Calculated properties

| formula | space group | system | functional | result | observed |
|---|---|---|---|---|---|
| Zn2SnGeAs4 | I-4 | - | DFT-PBEsol | arithmetic mean of the Voigt and Reuss shear moduli 35.35 GPa; polycrystalline Young's modulus (Hill) 89.58 GPa; C11 95.55 GPa; C12 48.23 GPa; C13 48.28 GPa; C33 96.46 GPa | - |
| B3PAsSb | P3m1 | at 4 gigapascals | sX-LDA | theoretical band gap 0.69 eV | - |
| In2BSb3 | P3m1 | - | DFT-r2SCAN | theoretical band gap 0.00 eV | - |
| WPtCu | I4mm | - | MACE-MPA-0 (machine-learned potential) | C44 138.1 GPa; polycrystalline Poisson's ratio ν (Hill average) 0.324; polycrystalline P-wave velocity 4.510 km/s; transverse sound velocity vt of the polycrystalline aggregate 2.300 km/s; Debye temperature from elastic wave velocities 315.1 K | - |
| Ga2Al3P3As2 | R3m | - | DFT-r2SCAN | formation enthalpy -0.61 eV per atom | - |
| CoGe2N2S2 | C2/m | at 2 gigapascals | rev-vdW-DF2 | DOS within ~0.2 eV of EF 0.367 states/eV per atom | - |
| MgGeAsP | I212121 | - | DFT-HSE06 | theoretical band gap 1.96 eV | - |
| Lu2Al2GaN5 | R-3m | -2.4% uniaxial strain along [1-100] | DFT-r2SCAN | theoretical direct gap Eg,dir 2.209 eV | - |
| fcc Ir | Fm-3m | - | DFT-PBEsol | cell volume per atom 14.1 Å^3/atom | volume = 14.15 Å³/atom (diffraction) |
| Pb2SnSSe2 | P-3m1 | (10-10) in-plane biaxial strain of +1% | DFT-PBEsol | cell volume per atom 27.0 Å^3/atom | - |
| Ti2NiAl8 | P4/mmm | fixed Zr2NiAl8 cell | optPBE-vdW | DOS within ~0.4 eV of EF 0.525 states/eV per atom | - |
| Al4As3Sb | R3m | fixed Ga4As3Sb cell | DFT-r2SCAN | lowest zone-center optical phonon frequency (negative if imaginary) 51.61 cm⁻¹ | - |